Calculated properties

Cu₂InScO₄ (P-3m1) by HSE06 hybrid DFT → calculated band gap 2.11 eV
Pb3SSeTe (P3m1) by r2SCAN meta-GGA → calculated band gap 0.68 eV
KF (Fm-3m) by r2SCAN+rVV10 → calculated band gap 6.85 eV [expt.: band gap = 11.0 eV (NaCl structure, approximate value)]
Ag4Cu4ZnCd3 (Pmm2) by DFT (PBEsol) → calculated band gap 0.00 eV
Al₃N₂As (Imm2) by DFT (PBEsol) → calculated band gap 0.00 eV
Lu2S3 (R-3c) by HSE06@PBE → calculated band gap 3.52 eV [expt.: band gap = 3.44 eV (295 K, optical absorption edge)]
Pb₃Sn₂SSe₄ (R3m), (11-20)-oriented surface, t_film = 6.4 Å by HSE06 hybrid DFT → calculated band gap 0.91 eV
GaAl₂As₃ (Imm2), (100)-oriented surface, t_film = 4.1 Å by PBE+D3(BJ) → calculated band gap 1.82 eV
InBi (P4/nmm), (100) surface, 12.2 Å film by PBE+D4 → calculated band gap 0.00 eV
MgZnO2 (R-3m), (11-20) surface, 9.0 Å film by HSE06@PBE → calculated band gap 2.88 eV [expt.: Mg0.5Zn0.5O (alloy): band gap = 4.5 eV (film)]
HfGeO₄ (hafnium germanate) (Cmmm), (100)-oriented surface, t_film = 9.8 Å by DFT-LDA → calculated band gap 0.49 eV
Pt (platinum), (111)-oriented film, around 9 angstroms thick, outermost platinum swapped out for iridium by DFT (PBEsol) → calculated band gap 0.00 eV